Computed values

With r²SCAN, we obtain for CsK₂TlCl₄ (P2/m, No. 10) ((010)-plane biaxial strain: +1.5%) a lattice constant a of 8.036 Å, a lattice constant b of 4.508 Å, a lattice constant c of 8.163 Å, a density of 3.312 g/cm³, a mean distance to the nearest neighbour of 3.203 Å and a shortest distance from K to its first shell of neighbours of 3.120 Å.
Calculations on cubic UNi₂Sn with r²SCAN yield a lattice constant a of 6.422 Å, a density of 11.89 g/cm³ and a mean distance to the nearest neighbour of 2.781 Å. In experiments on UNi2Sn (Fm-3m), a = 6.485 Å (diffraction).
Calculations on Pd₉Ni₂Au (P4/mmm, No. 123) with GGA-PBEsol yield a lattice constant a of 3.844 Å, a lattice constant c of 11.47 Å, a density of 12.46 g/cm³ and a mean distance to the nearest neighbour of 2.678 Å.
Calculations on YRu₂Cd₃ (P6/mmm, No. 191) (P = 15 GPa) with r²SCAN yield a lattice constant a of 5.254 Å, a lattice constant c of 4.503 Å, a density of 9.691 g/cm³, a mean distance to the nearest neighbour of 2.724 Å, a shortest distance from Y to its first shell of neighbours of 3.033 Å and a longest distance from Y to its first shell of neighbours of 3.033 Å.
With HSE, we obtain for Mg₃ZnSeS₂Te (Pmm2, No. 25) (ordered Pmm2 structure with 29% unlike-atom pairs) a lattice constant a of 4.134 Å, a lattice constant b of 4.181 Å, a lattice constant c of 11.63 Å, a density of 3.380 g/cm³ and a mean distance to the nearest neighbour of 2.500 Å.
Calculations on tetragonal magnesium fluoride with r²SCAN yield a lattice constant a of 4.605 Å, a lattice constant c of 3.035 Å, a density of 3.215 g/cm³, a mean distance to the nearest neighbour of 1.972 Å, a shortest distance from Mg to its first shell of neighbours of 1.972 Å and a longest distance from Mg to its first shell of neighbours of 1.988 Å. In experiments on MgF2 (P42/mnm), a = 4.621, c = 3.053 Å and the density is 3.18 g/cm³ (sellaite).
Calculations on AgSnBi₂Te₄ (P2/m, No. 10) with r²SCAN yield a lattice constant a of 7.690 Å, a lattice constant b of 4.465 Å, a lattice constant c of 7.705 Å, a density of 7.677 g/cm³, a mean distance to the nearest neighbour of 3.106 Å and a β of the conventional cell of 109.2 °.
With r²SCAN, we obtain for NiPtAg4Cu10 (Pm) (-1.5% uniaxial strain along [001]) a lattice constant a of 4.599 Å, a lattice constant b of 2.712 Å, a lattice constant c of 16.89 Å, a density of 10.44 g/cm³, a mean distance to the nearest neighbour of 2.554 Å and a shortest distance from Ag to its first shell of neighbours of 2.659 Å.
With GGA-PBEsol, we obtain for CeGa (Cmcm, No. 63) ((001)-plane biaxial strain: +1%) a lattice constant a of 4.332 Å, a lattice constant b of 11.14 Å, a lattice constant c of 4.042 Å, a density of 7.146 g/cm³, a mean distance to the nearest neighbour of 2.826 Å and a shortest distance from Ga to its first shell of neighbours of 2.575 Å. Experiment gives CeGa (Cmcm) a = 4.473, b = 11.339, c = 4.201 Å (on the paper's own axes).
With PBE+U, we obtain for Eu₂ZnAs₂ (P6₃mc, No. 186) a lattice constant a of 4.389 Å and a lattice constant c of 16.11 Å.
Calculations on IrRh₆In (P4/mmm, No. 123) with r²SCAN yield a lattice constant a of 3.858 Å, a lattice constant c of 7.804 Å, a density of 13.22 g/cm³, a mean distance to the nearest neighbour of 2.686 Å, a shortest distance from Ir to its first shell of neighbours of 2.673 Å and a longest distance from Ir to its first shell of neighbours of 2.728 Å.
With r²SCAN, we obtain for Y2Au3Si (Pmm2) (+1.5% biaxial strain in the (100) plane) a lattice constant a of 3.536 Å, a lattice constant b of 4.449 Å, a lattice constant c of 8.111 Å, a density of 10.37 g/cm³, a mean distance to the nearest neighbour of 2.748 Å and a shortest distance from Au to its first shell of neighbours of 2.513 Å.
With GGA-PBEsol, we obtain for ScHf₂Fe₉ (R3̄m, No. 166) ((0001)-plane biaxial strain: +3%) a lattice constant a of 4.936 Å, a lattice constant c of 22.85 Å, a density of 9.348 g/cm³, a mean distance to the nearest neighbour of 2.488 Å, a shortest distance from Hf to its first shell of neighbours of 2.799 Å and a longest distance from Hf to its first shell of neighbours of 3.240 Å.
With r²SCAN, we obtain for NiIrGe₂ (P2₁/c, No. 14) ((001)-plane biaxial strain: -0.75%) a lattice constant a of 6.799 Å, a lattice constant b of 6.071 Å, a lattice constant c of 5.564 Å, a density of 11.46 g/cm³, a mean distance to the nearest neighbour of 2.394 Å and a shortest distance from Ge to its first shell of neighbours of 2.357 Å.
With HSE, we obtain for zircon-type hafnium silicate a lattice constant a of 6.560 Å, a lattice constant c of 5.946 Å, a density of 7.024 g/cm³, a mean distance to the nearest neighbour of 1.703 Å, a shortest distance from Hf to its first shell of neighbours of 2.109 Å and a longest distance from Hf to its first shell of neighbours of 2.249 Å. When it is measured, a = 6.573 Å (zircon type (hafnon), synthetic) and the density is 6.97 g/cm³ (hafnon (zircon type)).
Calculations on MoO3-II (P21/m) (+3% uniaxial strain along [100]) with r2SCAN+rVV10 yield a lattice constant a of 4.020 Å, a lattice constant b of 3.674 Å, a lattice constant c of 6.960 Å, a density of 4.790 g/cm³, a mean distance to the nearest neighbour of 1.758 Å and a shortest distance from Mo to its first shell of neighbours of 1.676 Å. Measurements on MoO3 (P21/m) find a = 3.954, b = 3.687, c = 7.095 Å (on the paper's own axes). Measurements on unstrained MoO3 (orthorhombic layer structure, Pbnm, Pnma) find a density of 4.709 g/cm³ (298 K, from lattice parameters).
With GGA-PBEsol, we obtain for Co4Ni3Cu (P2/m) (+1% uniaxial strain along [010]) a lattice constant a of 4.274 Å, a lattice constant b of 2.464 Å, a lattice constant c of 8.132 Å, a density of 9.365 g/cm³, a mean distance to the nearest neighbour of 2.435 Å and a shortest distance from Ni to its first shell of neighbours of 2.424 Å.
Calculations on Sr₂CoBiO₆ (I4/m, No. 87) with GGA-PBEsol yield a lattice constant a of 5.582 Å, a lattice constant c of 8.173 Å, a density of 7.031 g/cm³ and a mean distance to the nearest neighbour of 2.054 Å.
With r²SCAN, we obtain for Ga5Al2As5Sb2 (R3m) (+3% uniaxial strain along [0001]) a lattice constant a of 4.089 Å, a lattice constant c of 72.63 Å, a density of 4.834 g/cm³, a mean distance to the nearest neighbour of 2.513 Å, a shortest distance from Sb to its first shell of neighbours of 2.585 Å and a longest distance from Sb to its first shell of neighbours of 2.704 Å.
Calculations on C₁₀H₈Br₂F₂N₂Ni (P1̄, No. 2) (P = 0.5 GPa) with r2SCAN+rVV10 yield a lattice constant a of 6.784 Å, a lattice constant b of 6.996 Å, a lattice constant c of 7.257 Å, a density of 2.439 g/cm³, a mean distance to the nearest neighbour of 1.274 Å and a mean distance from the Ni site to its 2 nearest neighbours of 1.875 Å.
Calculations on Pb5GeO8 (P-1) with r2SCAN+rVV10 yield a lattice constant a of 5.229 Å, a lattice constant b of 5.457 Å, a lattice constant c of 8.023 Å, a density of 9.212 g/cm³, a mean distance to the nearest neighbour of 2.043 Å and a shortest distance from Pb to its first shell of neighbours of 2.123 Å.
Calculations on Ge₃PO₄F₃ (P1, No. 1) with GGA-PBEsol yield a lattice constant a of 4.547 Å, a lattice constant b of 6.831 Å, a lattice constant c of 6.905 Å, a density of 3.447 g/cm³ and a mean distance to the nearest neighbour of 1.736 Å.
Calculations on C6H8N3O5Re (P-1) with r2SCAN+D3(BJ) yield a lattice constant a of 5.041 Å, a lattice constant b of 9.034 Å, a lattice constant c of 10.49 Å, a density of 2.809 g/cm³ and a mean distance to the nearest neighbour of 1.228 Å.
With r²SCAN, we obtain for HfTiPd₂Ni₂Al₂ (Pmn2₁, No. 31) ((001)-plane biaxial strain: -1%) a lattice constant a of 4.297 Å, a lattice constant b of 8.626 Å, a lattice constant c of 6.213 Å, a density of 8.805 g/cm³, a mean distance to the nearest neighbour of 2.592 Å and a shortest distance from Al to its first shell of neighbours of 2.568 Å.
Calculations on InGa₃N₃Sb (Cm, No. 8) ((001)-plane biaxial strain: +2.4%) with r²SCAN yield a lattice constant a of 15.45 Å, a lattice constant b of 3.491 Å, a lattice constant c of 6.233 Å, a density of 5.309 g/cm³, a mean distance to the nearest neighbour of 2.028 Å and a shortest distance from In to its first shell of neighbours of 2.163 Å.
Calculations on CsZnCdBO₃Cl₂ (R3, No. 146) (P = 0.5 GPa) with HSE yield a lattice constant a of 5.141 Å, a lattice constant c of 29.28 Å, a density of 3.273 g/cm³, a mean distance to the nearest neighbour of 1.976 Å, a shortest distance from Cl to its first shell of neighbours of 2.267 Å and a longest distance from Cl to its first shell of neighbours of 2.456 Å.
With HSE, we obtain for ScAl₂N₃ (Amm2, No. 38) a lattice constant a of 4.298 Å, a lattice constant b of 3.408 Å, a lattice constant c of 18.01 Å, a density of 3.549 g/cm³ and a mean distance to the nearest neighbour of 1.956 Å.
Calculations on AuAg₂ (Immm, No. 71) with GGA-PBEsol yield a lattice constant a of 2.864 Å, a lattice constant b of 4.073 Å, a lattice constant c of 8.592 Å, a density of 13.68 g/cm³ and a mean distance to the nearest neighbour of 2.863 Å.
With r²SCAN, we obtain for Hg₃ZnSe₂Te₂ (R3m, No. 160) a lattice constant a of 4.422 Å, a lattice constant c of 43.68 Å, a density of 7.274 g/cm³ and a mean distance to the nearest neighbour of 2.670 Å.
With GGA-PBEsol, we obtain for BaLaMn₂S₅ (P4/mmm, No. 123) ((001)-plane biaxial strain: -0.75%) a lattice constant a of 4.643 Å, a lattice constant c of 8.849 Å, a density of 4.756 g/cm³, a mean distance to the nearest neighbour of 2.502 Å, a shortest distance from S to its first shell of neighbours of 2.307 Å and a longest distance from S to its first shell of neighbours of 2.344 Å.
Calculations on Cs2KZrOF5 (I4mm) with HSE yield a lattice constant a of 6.607 Å, a lattice constant c of 9.422 Å, a density of 4.095 g/cm³ and a mean distance to the nearest neighbour of 2.332 Å.
Calculations on Zn₄SeSTe₂ (Aem2, No. 39) with GGA-PBEsol yield a lattice constant a of 8.190 Å, a lattice constant b of 8.186 Å, a lattice constant c of 11.51 Å, a density of 5.401 g/cm³ and a mean distance to the nearest neighbour of 2.421 Å.